DFT results

## TaNbN2 (C2), [100] axis strained uniaxially by -1.2%
revTPSS results
computed smallest direct gap: 0.546 eV

## GaBP2 (R3m), -2% (0001) biaxial strain
PBE results
lowest optical phonon at the zone centre (negative if imaginary): 125.9 cm⁻¹

## orthorhombic Ti3Sn, -1% (010) biaxial strain
PBE results
computed band gap: 0.00 eV

## CrCoNi2B4 (Pm), -1.5% (001) biaxial strain
PBE results
lattice constant a: 3.970 Å
lattice constant b: 2.949 Å
lattice constant c: 5.471 Å
density: 7.041 g/cm³
mean distance to the nearest neighbour: 1.950 Å
shortest distance from Cr to its first shell of neighbours: 2.131 Å

## Pb2HfTiO6 (R3m)
SevenNet-l3i5 (machine-learned potential) results
remark: without LO-TO splitting
highest zone-center phonon: 780 cm⁻¹

## hafnium carbide (HfC) (R3m), +1.2% (11-20) biaxial strain
PBEsol results
strain normal to the (11-20) plane: -1.424 %

## Ag2Nb4O11 (C2/m)
revPBE results
computed smallest direct gap: 1.561 eV
experimental value: Ag2Nb4O11 (R3c): smallest direct gap = 3.3 eV (powder, UV-visible diffuse reflectance)

## Al3B3N4As2 (Cm)
LDA results
density: 3.244 g/cm³
mean distance to the nearest neighbour: 1.658 Å
lattice constant a: 15.15 Å
lattice constant b: 2.875 Å
lattice constant c: 8.829 Å
β of the conventional cell: 121.8 °

## Si6Ge5Sn (Cm), +4.5% shear deformation between [010] and [100]
GLLB-SC results
computed smallest direct gap: 0.381 eV

## W2Co2CuAl3 (Pmmm)
PET-OMat-S (machine-learned potential) results
remark: doubtful: it relaxed to a cell whose proportions differ from the given one's by over 8%
shear modulus (Hill average): 53.84 GPa
Young's modulus (Hill average): 146.6 GPa
Poisson's ratio (Hill average): 0.361
longitudinal speed of sound in a polycrystal: 5.055 km/s
transverse speed of sound in a polycrystal: 2.357 km/s
elastic Debye temperature: 331.9 K

## RbVBr3 (P63/mmc)
LDA results
magnetic moment: 0.59 μB per atom

## Rb2Co2Si2O7 (P-31m)
r²SCAN results
magnetic moment: 0.46 μB per atom

## BST50 (BaSrTi2O6) (P4/mmm), +2.4% (100) biaxial strain
revPBE results
energy relative to the unstrained cell: 13.22 meV/atom
mean in-plane stress, positive in tension: 6.613 GPa

## WVO4 (Pmma)
PBE results
density of states within about 0.4 eV of the Fermi level: 0.516 states/eV per atom
spin polarisation near the Fermi level: 30.10 %
largest spin moment on one atom: 1.400 μB

## NaCaP (P-62m)
r²SCAN results
density: 2.299 g/cm³
mean distance to the nearest neighbour: 2.902 Å
lattice constant a: 7.394 Å
lattice constant c: 4.305 Å
mean distance from the Na site to its 12 nearest neighbours: 3.159 Å

## Ca2FeTaO6 (P4/mmm)
SevenNet-0 (machine-learned potential) results
lowest optical phonon at the zone centre (negative if imaginary): -81.30 cm⁻¹

## GeSSe (P3m1)
PBE+D3(BJ) results
bulk modulus: 38 GPa

## ScAlO3 (R3c)
MACE-MPA-0+D3(BJ) (machine-learned potential) results
volume: 9.8 Å³ per atom
experimental value: ScAlO3 (Pnma): volume = 9.30 Å³/atom (diffraction)

## TiSiO4 (P2), +2.25% uniaxial strain along [010]
SevenNet-0 (machine-learned potential) results
energy relative to the unstrained cell: 1.714 meV/atom
uniaxial stress, positive in tension: 1.479 GPa

## IrPdNi2Si4 (Pm), -1% (010) biaxial strain
PBEsol results
lattice constant a: 5.205 Å
lattice constant b: 3.448 Å
lattice constant c: 5.838 Å
density: 8.374 g/cm³
mean distance to the nearest neighbour: 2.325 Å
shortest distance from Ni to its first shell of neighbours: 2.268 Å

## monoclinic lithium metaborate, [001] axis strained uniaxially by -0.75%
PBEsol results
remark: doubtful
hole mass (harmonic mean over directions): 2.137 m_e

## SnGe2Te3 (P-3m1), -1% biaxial strain in the (0001) plane
PET-OMat-S (machine-learned potential) results
energy relative to the unstrained cell: 1.085 meV/atom
mean in-plane stress, positive in tension: -0.602 GPa

## GaAl2PAs2 (I-4m2), +3% (001) biaxial strain
PBE results
remark: doubtful
mean electronic relative permittivity: 10.76
long-wavelength refractive index (mean over directions): 3.280

## CdTiO2Se (P4/mmm)
PBEsol results
volume: 15.4 Å³ per atom

## RuCoH3 (Cmcm)
MACE-MPA-0 (machine-learned potential) results
remark: without LO-TO splitting
highest zone-center phonon: 1358 cm⁻¹

## lead metastannate (PbSnO3) (R32)
HSE06@PBE results
computed band gap: 2.52 eV
experimental value: PbSnO3 (Fd-3m): band gap = 2.8 eV (powder, UV-vis diffuse reflectance)

## GeScGa3Te7 (P3m1)
LDA results
computed band gap: 0.00 eV

## V3MnAs2 (Pm)
PBE results
lattice constant a: 6.673 Å
lattice constant b: 3.293 Å
lattice constant c: 11.68 Å
β of the conventional cell: 90.00 °

## GeBi2Sb2Te7 (P-3m1)
rev-vdW-DF2 results
formation energy: -0.16 eV per atom

## In3AlGa2Se6, 2D form
rVV10 results
electron effective mass: 0.17 electron masses

## Ca6MgTl (R-3m), +1.5% (0001) biaxial strain
rev-vdW-DF2 results
density of states within about 0.2 eV of the Fermi level: 0.805 states/eV per atom

## Hf4Fe6CoGe6 (Im-3m)
PBE results
lattice constant a: 7.866 Å